Calculated properties

Q: What does PBEsol+DMFT give for Fe5Mn2Ti (space group I4/mmm, no. 139) (under biaxial strain of -1.5% in the (001) plane)?
A: The largest lasting moment of a d shell in the paramagnet is 2.796 μB and the largest instantaneous moment of a d shell is 3.207 μB.

Task: estimate the DFT (PBEsol) result for Pt3S3TeSe2 (space group Cm, no. 8).
Answer: lattice constant a 11.88 Å, lattice constant b 3.702 Å, lattice constant c 8.339 Å, density 8.835 g/cm³, mean distance to the nearest neighbour 2.436 Å and β of the conventional cell 97.70 °

Q: What does DFT (PBEsol) give for PdAg3PtNb (space group P1, no. 1)?
A: The density of states within about 0.4 eV of the Fermi level is 0.602 states/eV per atom and the energy relative to the Pm order is -2.351 meV/atom.

Task: estimate the mBEEF result for Hf2TaV3C4 (space group P-3m1).
Answer: magnetic moment 0.28 μB per atom

Task: estimate the PET-OMat-S (machine-learned potential) result for GaMg5Mn2 (space group Pbam, no. 55).
Answer: bulk modulus 43 GPa

When unstrained SiC (6H, P63mc) is measured, the band gap is 3.03 eV (300 K).
Q: What does DD-RSH-CAM give for 6H-carborundum ([11-20]–[1-100] shear strain: +3.6%)?
A: The calculated band gap is 2.80 eV.

Q: What does hybrid DFT (HSE06) give for Ag2RaSiS4 (space group I222, no. 23)?
A: The calculated smallest direct gap is 2.715 eV and the hole mass (harmonic mean over directions) is 0.507 m_e.

Q: What does DFT (r2SCAN) give for Al2Mg3P4 (space group C2/c, no. 15)?
A: The electron effective mass is 0.34 electron masses.

Q: What does BLYP give for CrCs3O8 (space group I-42m, no. 121)?
A: The largest spin moment on one atom is 0.969 μB.

Task: estimate the TASK result for MoNb3Se2Te6 (space group P3m1, no. 156).
Answer: density of states within about 0.4 eV of the Fermi level 0.614 states/eV per atom

Task: estimate the DFT (r2SCAN) result for SrSbS4 (space group P-1, no. 2) (under biaxial strain of +3% in the (001) plane).
Answer: electron effective mass 0.53 electron masses

Q: What does r2SCANh give for C10H2F4O2S (space group P-1, no. 2)?
A: The calculated band gap is 3.94 eV.

Q: What does EAM (force field) give for CuTa (space group Pm-3m, no. 221)?
A: The volume is 14.5 Å³ per atom.

Q: What does HSEsol give for BiScSr2O6 (space group Fm-3m, no. 225)?
A: The calculated band gap is 4.12 eV.

Task: estimate the TASK result for V3CuO8 (space group C2/m, no. 12) (under biaxial strain of +1% in the (010) plane) (remark: doubtful: the result may have an error that comes from the set-up or the analysis).
Answer: magnetic moment 0.13 μB per atom

Q: What does hybrid DFT (HSE06) give for Ti4V2Ge5 (space group Ibam)?
A: The volume is 14.9 Å³ per atom.

Task: estimate the DFT (PBEsol) result for ZrCaN2 (space group Imma, no. 74).
Answer: density of states within about 0.4 eV of the Fermi level 0.135 states/eV per atom and energy relative to the R-3m order 124.4 meV/atom

Q: What does EAM (force field) give for Ta4CoNi (space group Cccm)?
A: The shear modulus (Hill average) is 50.10 GPa, the Young's modulus (Hill average) is 136.3 GPa, the highest zone-centre vibration of the computed cell is 302.8 cm⁻¹, the energy relative to the Cmme order is 0.313 meV/atom, the Poisson's ratio (Hill average) is 0.361 and the longitudinal speed of sound in a polycrystal is 3.922 km/s.

Task: estimate the rSCAN result for Be3MgSe4 (space group P-43m, no. 215) (+3% equibiaxial strain in (001), other strain components zero).
Answer: calculated smallest direct gap 3.142 eV

Task: estimate the PET-OMAD-S (machine-learned potential) result for Nb4Ta5 (space group Fmmm, no. 69).
Answer: volume 17.6 Å³ per atom

Task: estimate the r2SCAN-L result for MoRh3Al2 (space group P4/mmm) (+1.5% uniaxial strain along [001], other dimensions held) (remark: doubtful: the average over energy may be far from the value at the Fermi level itself, and can even change the other way).
Answer: density of states within about 0.2 eV of the Fermi level 0.425 states/eV per atom

Task: estimate the DFT (PBEsol) result for MnCuBaS3 (space group P2_1/m, no. 11).
Answer: magnetic moment 0.66 μB per atom

Q: What does DFT (r2SCAN) give for ZnAuPtPd2 (space group Cmcm, no. 63)?
A: The volume is 15.1 Å³ per atom.

Q: What does r2SCAN+D3(BJ) give for InCuI4 (space group C2/m, no. 12) (at 8 GPa)?
A: The volume is 27.3 Å³ per atom.

Task: estimate the MACE-MPA-0 (machine-learned potential) result for ordered Sn0.75Ge0.25Te (space group P2/c, no. 13).
Answer: formation energy -0.25 eV per atom

Q: What does rMS-RPBEl give for FeRuP4 (space group P2/m, no. 10) (under biaxial strain of -1% in the (001) plane)?
A: The electron effective mass is 1.05 electron masses.

In the lab, CdO (Fm-3m) shows an optical gap of 2.1 eV (mostly optical gaps, may exceed electronic gap).
Q: What does hybrid DFT (HSE06) give for CsCl-type cadmium(II) oxide?
A: The calculated band gap is 0.00 eV.

Q: What does rVV10 give for C22H12N2O2S (space group P-1)?
A: The calculated smallest direct gap is 0.945 eV.

Q: What does PBEsol+DMFT give for Al2Ir2FeMnNb2 (space group P-4m2, no. 115) (under biaxial strain of -0.75% in the (001) plane)?
A: The largest lasting moment of a d shell in the paramagnet is 1.014 μB, the largest instantaneous moment of a d shell is 1.885 μB and the mass enhancement of the quasiparticles is 2.439.

Task: estimate the MACE-MPA-0 (machine-learned potential) result for CuAgNiCo (space group Pmm2, no. 25).
Answer: lowest optical phonon at the zone centre (negative if imaginary) 91.90 cm⁻¹

Q: What does revTPSS give for Ga2CuPS2 (space group I-4m2, no. 119) (+1.5% [001] uniaxial strain)?
A: The hole mass (harmonic mean over directions) is 0.328 m_e.

As measured, LuAsO4 (I41/amd) has a = 6.949, c = 6.23 Å (diffraction).
Task: estimate the hybrid DFT (HSE06) result for zircon-type lutetium orthoarsenate.
Answer: density 6.805 g/cm³, mean distance to the nearest neighbour 1.786 Å, lattice constant a 6.999 Å, lattice constant c 6.254 Å and mean distance from the As site to its 4 nearest neighbours 1.689 Å